First-principles data

We ran DFT (LDA) on the (0001) surface of rhombohedral Sb in R-3m (3.7 Å film) and found that its electron affinity is 4.42 eV. We ran HSE06@PBE on In4TeS3 in Pm and found that its theoretical band gap is 1.60 eV. We ran HSE06@PBE on the (1 0 0) surface of ordered Mg0.2Zn0.8S in Imm2 (3.8 Å thick) and found that its theoretical band gap is 4.14 eV. When CoNi2Si6 in P-3m1 is calculated with DFT-PBE, the formation energy is -0.42 eV per atom. When the (10-10) surface of cinnabar HgTe in P3121 (6.8 Å film) is calculated with HSE06@PBE, the theoretical band gap is 1.20 eV. In experiments on bulk HgTe (F-43m), the band gap is 0.0 eV (300 K). When the (1 0 0) surface of Cd3SSe2 in Imm2 (8.6 Å thick) is calculated with MACE-MPA-0 (machine-learned potential), the surface energy is 0.27 J/m². We ran DFT-r2SCAN on the (111) surface of HfRh3 in Pm-3m (6.8 Å film) and found that its work function is 4.63 eV. We ran HSE06@PBE on the (110) surface of chalcopyrite ZnSnP2 in I-42d (7.9 Å film) and found that its theoretical band gap is 1.29 eV. In experiments on ZnSnP2 (chalcopyrite, I-42d), the band gap is 1.45 eV (300 K, direct, undoped). We ran DFT-PBEsol on YScF6 in C2 and found that its theoretical band gap is 5.79 eV. We ran DFT-HSE06 on the (11-20) surface of ordered HgSe0.5Te0.5 in P3m1 (11.2 Å thick) and found that its theoretical band gap is 1.12 eV. When Ni2GeSi in Pmc21 is calculated with SevenNet-0 (machine-learned potential), the shear modulus (Hill average) is 35.45 GPa and the Young's modulus (Hill average) is 98.51 GPa. When Nb replacing Ta in TaWS4 in P-6m2 (on 1 of 4 sublattice sites) is calculated with PBE+D3(BJ), the lattice constant a is 3.227 Å, the lattice constant c is 12.02 Å, the mean distance from the doped site to its 6 nearest neighbours is 2.453 Å and the change in volume per atom is -0.138 %. We ran optB86b-vdW on the (0 1 0) surface of IrPtGeSi in Pmn21 (11.0 Å thick) and found that its density of states within about 0.2 eV of the Fermi level is 0.556 states/eV per atom. When the (1 1 0) surface of rock-salt strontium telluride in Fm-3m (4.7 Å thick) is calculated with DFT-PBEsol, the electron affinity is 2.34 eV. Measurements on SrTe (Fm-3m) find an electron affinity of 2.4 eV (temperature dependence of conductivity and thermionic emission). We ran DFT-PBE on S replacing N (next to 1 Hf, 1 Nb and 4 Zr) in Hf2Zr3NbN6 in P2/m (on 1 of 12 sublattice sites) (remark: doubtful: it includes the strain energy of another functional's geometry) and found that its substitution energy is 2.56 eV. When Pt replacing Cu in SrCaCu2Sb2 in P-3m1 (on 1 of 8 sublattice sites) is calculated with DFT-PBEsol, the density of states within about 0.4 eV of the Fermi level is 0.131 states/eV per atom.